DFT results

Compound & Symmetry & Functional & Result & measured \\
\hline
Sc$_2$ON & I4$_1$/amd & r²SCAN & formation enthalpy -2.76 eV per atom & - \\
HgWO4 & C2/c & r2SCAN with independent particles and HSE06's gap, at long wavelengths & static birefringence Δn (IPA) 0.235; static refractive index in the independent-particle approximation 2.17 & - \\
NaRbSe & P4/nmm & the Bethe-Salpeter equation (on r2SCAN's bands) & S$_1$ exciton binding energy (BSE) 0.329 eV; energy separation from S$_1$ to the first bright excitonic state 0.000 meV; total oscillator strength density of the lowest-lying bright exciton 1.22 per nm³; oscillator strength f of the lowest-energy bright exciton, maximized over light polarization 1.8 per nm³ & - \\
LiAlF4 & Cccm & r2SCAN+rVV10 & lowest zone-centre optical mode frequency -52 cm^-1; maximum phonon frequency ω$_{max}$ at Γ (with NAC) 784 cm^-1 & - \\
layered perovskite TiLaKO$_4$ & - & r²SCAN & formation enthalpy -3.27 eV per atom & - \\
HfSeS & P3m1 & r²SCAN & high-frequency relative permittivity 8.63 & HfSeS (CdI2 type, P-3m1): electronic permittivity = 9.8 (in the basal plane, 298 K, infrared reflectance) \\
Cs2Te3 & Cmc21 & HSE & calculated smallest direct gap 1.31 eV; calculated E$_{gap}$ with SO coupling 1.15 eV & - \\
LuRbCs$_2$F$_6$ & P2$_1$/c & r²SCAN & static dielectric constant ε$_0$ 8.6 & - \\
SnP & P$\bar{3}$ & r²SCAN & D$_{calc}$ 4.69 g/cm³; energy above the convex hull of competing phases -25 meV/atom; atomisation energy per atom 3.38 eV per atom; DOS at E$_F$ 0.02 per eV per atom & SnP (GeP type, tetragonal, I4mm): density = 5.68 g/cm³ (high-pressure phase quenched to ambient, powder X-ray diffraction) \\
TaIr & Pmma & r²SCAN & √⟨v_F²⟩ 4.99 10⁵ m/s & - \\
Li$_5$SbS$_4$ & Cmc2$_1$ & HSE & calculated electronic band gap 2.00 eV & - \\
Li4SnSb3 & P4/mmm & GGA-PBE & formation enthalpy -0.40 eV per atom & - \\
GaFe$_2$CuTe$_4$ & I$\bar{4}$2m & r2SCAN+rVV10 & electron effective mass m* 0.95 mₑ & - \\
Th2Zn & I4/mcm & r²SCAN & formation enthalpy -0.17 eV per atom & - \\
MgLiP & P4/nmm & r²SCAN & calculated electronic band gap 2.04 eV & MgLiP (F-43m): optical gap = 2.43 eV (taken as a direct gap, at an unstated temperature) \\
VNa$_3$O$_4$ & Pmn2$_1$ & r2SCAN, of the electrons alone, at long wavelengths & optical refractive index 1.597; Δn 0.020 & - \\
Ce$_3$GeO$_8$ & I$\bar{4}$2m & DD-r2SCANH with spin-orbit coupling & calculated electronic band gap 3.34 eV & - \\
PtCs$_6$Te$_2$ & P$\bar{6}$2m & HSE & calculated smallest direct gap 2.38 eV & - \\
SrHF & P-62m & r²SCAN & D$_{calc}$ 4.23 g/cm³; energy above the convex hull of competing phases 41 meV/atom; atomisation energy per atom 4.08 eV per atom & - \\
CsI$_3$O$_2$ & R$\bar{3}$m & r2SCAN+rVV10 & volume 29.8 Å³ per atom & - \\
KF & Fm-3m & r²SCAN & D$_{calc}$ 2.57 g/cm³; energy above the convex hull of competing phases -549 meV/atom; atomisation energy per atom 3.79 eV per atom & density = 2.5257 g/cm³ (cubic, single crystal, 298 K), cohesive energy = 175.8 kcal/mol, or 3.812 eV per atom \\
YLaO$_2$Te & P4/nmm & r2SCAN+rVV10 & formation enthalpy -3.31 eV per atom & - \\
NaMo2S4 & C2/m & r²SCAN & width of the transparency window above the lowest plasmon 0.05 eV; energy width of the hyperbolic regime 0.28 eV; CIELAB chroma 2; L* colour parameter 64; redness (a*) -2; color coordinate b* 0.00 & - \\
Na2O2 & P63/mmc & HSE & calculated electronic band gap 3.90 eV & - \\